At the optB86b-vdW level, Ni2Mo3O8 (P63mc) shows a spin moment of Ni of 1.50 μB. In the lab, Ni2Mo3O8 (P63mc) shows an ordered moment of 1.1 μB (hexagonal, polar honeycomb M2Mo3O8 type, single crystal, for Ni, 2 K, single-crystal neutron diffraction).
At the rVV10 level, L21 Ni2MnIn shows a spin moment of Ni of 0.35 μB and a spin moment of Mn of 3.45 μB. In the lab, Ni2MnIn (Fm-3m) shows an ordered moment of 0.2 μB (for Ni, 50 K, neutron powder diffraction) and an ordered moment of 3.7 μB (for Mn, 15 K, XMCD).
At the r2SCAN+D4 level, Ni2SiO4 (Fd-3m, #227) shows a spin moment of Ni of 1.65 μB. In the lab, Ni2SiO4 (Pnma) shows an ordered moment of 2.08 μB (for Ni, the larger of two sites' moments, at 2 K, by neutron diffraction, on a powder).
At the B3LYP level, calcite-type NiCO3 shows a spin moment of Ni of 1.72 μB. As measured, NiCO3 (R-3c) has an ordered moment of 1.9 μB (for Ni, at 4.5 K, by neutron diffraction, on a powder).
At the PBEsol with its own U and V level, ilmenite-type NiTiO3 (geometry: r2SCAN+U) shows a spin moment of Ni of 1.71 μB. Measurements on it find an ordered moment of 2.25 μB (powder, for Ni, neutron diffraction).
According to vdW-DF2, Ni2MnGa (Fm-3m, #225) has a spin moment of Ni of 0.35 μB and a spin moment of Mn of 3.39 μB. Measurements on it find an ordered moment of 0.24 μB (L2_1, for Ni, extrapolated to 0 K, polarised neutron scattering) and an ordered moment of 3.05 μB (for Mn, 220 K, powder neutron diffraction).
At the PBE+D3 level, alpha-NiS (P6_3/mmc, #194) (remark: D3 may have made this false) shows a spin moment of Ni of 0.00 μB. Experimentally, it has an ordered moment of 1.7 μB (NiAs type, for Ni, low-temperature phase, approximate).
At the HSE level, Ni3V2O8 (Cmce, #64) shows a spin moment of Ni of 1.70 μB. Measurements on it find an ordered moment of 2.4 μB (single crystal, for Ni, 0.1 K, single-crystal neutron diffraction).